L11 PtAg (R-3m) by DFT (r2SCAN) → mean density of states in a window of roughly ±0.2 eV centred on EF 0.372 states/eV per atom, average Fermi velocity 9.039 10⁵ m/s
MoTi2N3 (Immm, No. 71), at 4 GPa by DFT (r2SCAN) → mean density of states in a window of roughly ±0.2 eV centred on EF 0.416 states/eV per atom
AlBiFe2O6 (R3), +0.75% uniaxial strain along [0001] by DFT (PBEsol) → cell parameter a 5.188 angstrom, c lattice constant 13.96 angstrom, crystal density 6.792 g/cc, ⟨dNN⟩ 1.965 angstrom, d_min(O–first shell) 1.911 angstrom, largest O–ligand distance in the first coordination shell 2.120 angstrom
Bi3K4 (Cmcm, No. 63) by DFT (r2SCAN) → mean density of states in a window of roughly ±0.4 eV centred on EF 0.360 states/eV per atom
AlAgAu4La2 (R-3m, No. 166) by LAK → calculated band gap 0.0 eV
NbTiCN (P4/mmm, No. 123) by PET-OMat-S (machine-learned potential) → single-crystal elastic constant C44 149.1 GPa, νH 0.251, longitudinal wave velocity of the polycrystalline aggregate 8.896 km/s, transverse elastic wave velocity in the polycrystal 5.132 km/s, Debye temperature ΘD from the average sound velocity 772.0 K [measured: NbTiCN (alloy, Fm-3m): Poisson's ratio 0.22 (sound velocity)]
ordered In0.5Al0.5N (P3m1, No. 156), at 5 GPa by DFT (PBEsol) → min. optical phonon freq. at Γ (imag. as negative) 138.1 cm^-1
ordered In0.5GaAl0.5S3 (R3, No. 146) by revPBE+D3(BJ) → calculated band gap 1.2 eV
Cu3Au-type Rh3Hf, at 10 GPa by rSCAN → mean density of states in a window of roughly ±0.2 eV centred on EF 0.750 states/eV per atom, average Fermi velocity 4.927 10⁵ m/s
HgPbTe2 (R3m, No. 160), +3.6% biaxial strain in the (0001) plane by DFT-LDA → harmonic average of the effective mass of holes over crystal directions 0.445 m₀
hcp Cd (P63/mmc, No. 194) by revPBE+D3(BJ) → single-crystal elastic constant C33 58.44 GPa, single-crystal elastic constant C44 13.80 GPa, νH 0.314, longitudinal wave velocity of the polycrystalline aggregate 3.148 km/s, transverse elastic wave velocity in the polycrystal 1.638 km/s, Debye temperature ΘD from the average sound velocity 197.7 K [measured: C33 51.3 GPa (hexagonal, single crystal, 293 K, ultrasonic), C44 20 GPa (single crystal), Poisson's ratio 0.3 (isotropic), longitudinal speed of sound 2780 m/s (293 K), transverse speed of sound 1.5 km/s (293 K, isotropic solid), Debye temperature 209 K (compiled low-temperature limit)]
CdP4 (P21/c, No. 14) by SevenNet-l3i5 (machine-learned potential) → bulk modulus 56 GPa
WS2 (P63/mmc), -2.4% biaxial strain in the (0001) plane by r2SCAN+D3(BJ)-ATM → mean atomic volume 18 Å^3/atom [measured: unstrained WS2 (P63/mmc): volume 17.68 Å³/atom (diffraction)]
LaKSi4 (Pmmm, No. 47) by DFT (PBEsol) → formation enthalpy -0.2 eV per atom
Cr2PBr2I (Pmm2, No. 25), +4.5% shear strain between [100] and [001] by r2SCAN+rVV10 → mean density of states in a window of roughly ±0.2 eV centred on EF 0.263 states/eV per atom, spin polarisation near the Fermi level 100 %, maximum site-projected spin moment 3.419 μB
AlInO3 (R32, No. 155), +2.25% uniaxial strain along [1-100] by HSE06@PBE → calculated lowest direct band-gap energy E_dir 4.347 eV